Calculated properties

* hexagonal CaVGe3 (space group P6_3/mmc), (11-20) surface, 6.1 Å film: DFT-PBEsol surface formation energy 1.40 J/m2
* monoclinic BaPdBiSb (space group P2_1/m), neutral palladium interstitial (Pd_i), 32-atom cell, from the pure elements: MACE-MPA-0 (machine-learned potential) ΔE_f -0.27 eV
* orthorhombic Sr2Au5Al5 (space group Pmmm), copper substitutional on gold (Cu_Au) (next to 6 Al), 1 in 10: DFT (r2SCAN) lattice parameter a 4.325 angstrom, unit-cell parameter b 5.530 angstrom, lattice constant c 9.941 angstrom, ⟨d⟩ from the doped site to its 6 NNs 2.667 angstrom, volume change per atom -1.160 %
* tetragonal FeCoPtNi (space group I-4m2), (100) surface, 5.5 Å film: HISS (remark: doubtful: it includes the strain energy of another functional's geometry) surface formation energy 1.39 J/m2
* triclinic MgZr5In6 (space group P-1), hafnium substitutional on zirconium (Hf_Zr) (next to 8 In, 1 Mg and 3 Zr), 1 in 10: DFT (r2SCAN) lattice parameter a 5.453 angstrom, unit-cell parameter b 6.266 angstrom, lattice constant c 8.268 angstrom, ⟨d⟩ from the doped site to its 12 NNs 3.127 angstrom, volume change per atom -0.238 %
* hexagonal CaZnSi (space group P6_3/mmc): DFT (r2SCAN) density of states N(E) averaged over approximately E_F ± 0.2 eV 0.202 states/eV per atom
* orthorhombic Zr2Zn3Al3 (space group Pmmm), neutral zinc-on-zirconium antisite defect (Zn_Zr), 32-atom cell: BEEF-vdW density of states N(E) averaged over approximately E_F ± 0.4 eV 0.348 states/eV per atom
* monoclinic Ca2ScMoO6 (space group C2/m), tantalum substitutional on molybdenum (Ta_Mo), 1 in 4: DFT (r2SCAN) substitution energy -4.03 eV
* V5W2Cr (space group I4/mmm), (100) surface, 10.6 Å film: DFT (r2SCAN) surface formation energy 2.95 J/m2
* SrLa2S2F4 (space group I4/mmm), (100) surface, 6.0 Å film: DFT (r2SCAN) ionization potential 4.54 eV
* hexagonal Nb2Mo2AlC3 (space group P6_3/mmc): DFT-PBEsol elastic constant C33 382.2 GPa, elastic constant C44 118.8 GPa, polycrystalline Poisson's ratio ν (Hill average) 0.266
* Ca3Co2O6 (space group R-3c), Pt substituting for Co (site 1 of 2), 1 in 8: DFT (LDA) calculated largest spacing between adjacent energy levels near the Fermi level 0.353 eV, calculated HOMO-LUMO energy gap ΔE_HL 0.000 eV; vs measured: Ca3Co2O6 (R-3c): band gap 1.55 eV (film, 100 nm, optical absorption)